At the r2SCAN+D3(BJ) level, a sheet of SnSTe (space group P3m1, No. 156) (2-layer) shows an E_vac − EF of 5.69 eV.
According to DFT (PBE), a sheet of ordered W0.5Mo0.5O3 (space group Pm, No. 6) (2-layer) (remark: doubtful) has an ionization potential (IP) of 7.57 eV.
At the MACE-MPA-0 (machine-learned potential) level, ordered Zn0.5Hg0.5S0.5Te0.125Se0.375 (space group P3m1, No. 156) shows an elastic constant C44 of 14.81 GPa, a highest Γ-point phonon frequency of the simulation cell of 266.7 1/cm and an energy of mixing ΔE_mix (reference states: ZnHgSSe and ZnHgSTe, both in space group P3m1) of 3.365 meV atom⁻¹.
In the lab, GaN (P63mc) shows an ionisation energy of 7.5 eV (p-type; sum of electron affinity and band gap). According to PBE+D3(BJ), a (110)-oriented surface of zinc-blende gallium(III) nitride (film 6.4 angstroms in thickness) has an ionization potential (IP) of 5.73 eV.
At the optB88-vdW level, TaNbC (space group P3m1, No. 156) shows a calculated band gap of 0.00 eV.
At the DFT (PBEsol) level, the point defect As_Zn^{×} in chalcopyrite zinc silicon arsenide (simulation box of 32 atoms) shows an avg. 1NN radial relaxation around the defect (+ outward, − inward) of 0.145 angstrom and a maximum host-atom displacement Δr_max of 0.148 angstrom.
In the lab, IrO2 (P42/mnm) shows a formation enthalpy of -242.7 kJ/mol (298.15 K). According to MACE-MPA-0 (machine-learned potential), anatase iridium dioxide (space group I41/amd, No. 141) has a formation energy per atom of -0.69 eV/atom.
According to DFT (PBEsol), the point defect P_Se (6-fold site) in Ba2Bi2O2Se3 (space group C2/m, No. 12) (1 out of 9) has an a-axis lattice constant of 13.92 angstrom, a b of 4.143 angstrom, a unit-cell edge length c of 9.746 angstrom, a mean distance between the dopant and its 2 nearest neighbours of 2.722 angstrom and a relative change in volume per atom of -0.942 %.
At the DFT-LDA level, a (11-20)-oriented surface of TiP-type zirconium monoarsenide (film 5.7 angstroms in thickness) (remark: doubtful: it includes the strain energy of another functional's geometry) shows a surface energy of 1.77 J m⁻².
When Cu2O (Pn-3m) is measured, a = 4.269 Å (cubic) and the density is 6 g/cm³ (cubic). According to DFT (PBEsol), cuprite copper(I) oxide has an a-axis lattice constant of 4.223 angstrom, a mass density of 6.312 g/cm3, a mean nearest-neighbor separation of 1.828 angstrom and a minimum atomic pair distance r_min of 1.828 angstrom.
According to DFT (PBE), a (111)-oriented surface of L12 Pt3Mn (film 4.5 angstroms in thickness) has a density of states within about 0.2 eV of the Fermi energy of 1.181 states/eV per atom, an electron spin polarization in an energy window around EF of -3.00 % and a maximum spin magnetic moment on a single atom of 3.981 μ_B.
At the DFT (PBE) level, a (100)-oriented surface of CdBiS2Br (space group C2/m, No. 12) (film 13.3 angstroms in thickness) shows an EA of 4.30 eV.
Measurements on CuBr2 (C2/m) find a = 7.21, b = 3.47, c = 7.05 Å (on the paper's own axes) and a density of 4.77 g/cm³ (monoclinic, 298 K). According to PBE+D3(BJ), CuBr2 (space group C2/m) has an a-axis lattice constant of 7.177 angstrom, a b of 3.478 angstrom, a unit-cell edge length c of 6.735 angstrom, a mass density of 5.038 g/cm3, a mean nearest-neighbor separation of 2.417 angstrom and a cell angle beta (conventional cell) of 118.9 °.
At the SevenNet-l3i5+D3(BJ) (machine-learned potential) level, a (110)-oriented surface of zinc-blende tin carbide (space group F-43m, No. 216) (H-terminated 7.2 Å slab) shows a surface energy γ relative to the bulk crystal and gas-phase H2 of 0.068 J m⁻².
According to r2SCAN+rVV10, a sheet of ordered W0.5Mo0.5Te2 has a density of states within about 0.4 eV of the Fermi energy of 0.200 states/eV per atom.
At the PW91 level, ordered Na0.5Li0.5Ta0.5Nb0.5O3 (space group R3, No. 146) shows a highest Γ-point phonon frequency of the simulation cell of 773.2 1/cm.
Experiment gives TaSi2 (P6222) a work function of 4.71 eV (298 K). According to PW91, a (0001)-oriented surface of hexagonal tantalum disilicide (film 10.9 angstroms in thickness) has an E_vac − EF of 4.04 eV.
At the DFT (PBE) level, a (11-20)-oriented surface of B2PSb (space group P3m1, No. 156) (film 5.2 angstroms in thickness) shows a surface energy of 0.96 J m⁻².
At the MACE-MPA-0 (machine-learned potential) level, the point defect V_Se^{×} (6-fold site) in a sheet of ordered Sc2Se1.5Te1.5 (20-atom simulation cell, with respect to the elemental phases) shows a formation enthalpy of 3.82 eV.
At the DFT (PBE) level, the point defect W_Mo in wulfenite (lead(II) molybdate) (space group I41/a, No. 88) (1 out of 4) shows a calculated widest band gap in the vicinity of the Fermi level of 2.666 eV and a calculated energy gap between occupied and unoccupied states of 2.666 eV.
According to DFT (PBEsol), ordered In0.5Ga0.5N (space group Pmn21, No. 31) has an a-axis lattice constant of 3.343 angstrom, a b of 5.880 angstrom, a unit-cell edge length c of 5.409 angstrom, a mass density of 6.640 g/cm3, a mean nearest-neighbor separation of 1.989 angstrom and an In–neighbour distance averaged over the 4 closest atoms of 2.138 angstrom.
At the r2SCAN meta-GGA level, the point defect F_O (site 4 of 8) in ordered Mg0.75Zn0.25O (space group Cm, No. 8) (12.5% F substitution) shows an a-axis lattice constant of 10.48 angstrom, a b of 3.513 angstrom, a unit-cell edge length c of 10.50 angstrom, a mean distance between the dopant and its 5 nearest neighbours of 2.209 angstrom and a relative change in volume per atom of 4.179 %.
At the DFT (PBEsol) level, a (11-20)-oriented surface of ordered W0.5Mo0.5N (space group P-6m2, No. 187) (film 5.7 angstroms in thickness) shows an E_vac − EF of 4.48 eV.
At the DFT (PBEsol) level, a (100)-oriented surface of epsilon-Ag3Sn (space group Pmmn, No. 59) (film 4.8 angstroms in thickness) shows an E_vac − EF of 4.53 eV.